{"formula": "Sc2TaC2", "sg": "C2/c", "xc": "DFT-r2SCAN", "electron-phonon resistivity at 300 K [μΩ cm]": 27.1}
{"formula": "Au4CuAl", "sg": "Cmmm", "xc": "DFT-r2SCAN", "electron-phonon resistivity at 300 K [μΩ cm]": 8.9}
{"formula": "NbAu₃", "sg": "P6₃/mmc", "case": "in the NbPd₃ lattice", "xc": "DFT-PBEsol", "electron-phonon resistivity at 300 K [μΩ cm]": 96.2}
{"formula": "Y2Ru3Ni", "sg": "R-3m", "case": "on the lattice of Sc2Ru3Ni", "xc": "DFT-r2SCAN", "electron-phonon resistivity at 300 K [μΩ cm]": 27.3}
{"formula": "TaMo₂", "sg": "P4/nmm", "xc": "DFT-r2SCAN", "electron-phonon resistivity at 300 K [μΩ cm]": 5.2}
{"formula": "HfNb₂WP₄", "sg": "Pmm2", "xc": "DFT-r2SCAN", "remark": "doubtful", "electron-phonon resistivity at 300 K [μΩ cm]": 62.0}
{"formula": "Zr₃IrCoNiAl₃", "sg": "P6̄", "xc": "DFT-r2SCAN", "electron-phonon resistivity at 300 K [μΩ cm]": 37.9}
{"formula": "alpha-Ti", "sg": "P63/mmc", "observed": "resistivity 39 μΩ cm (polycrystal, 273 K, handbook value)", "xc": "DFT-PBEsol", "electron-phonon resistivity at 300 K [μΩ cm]": 51.4}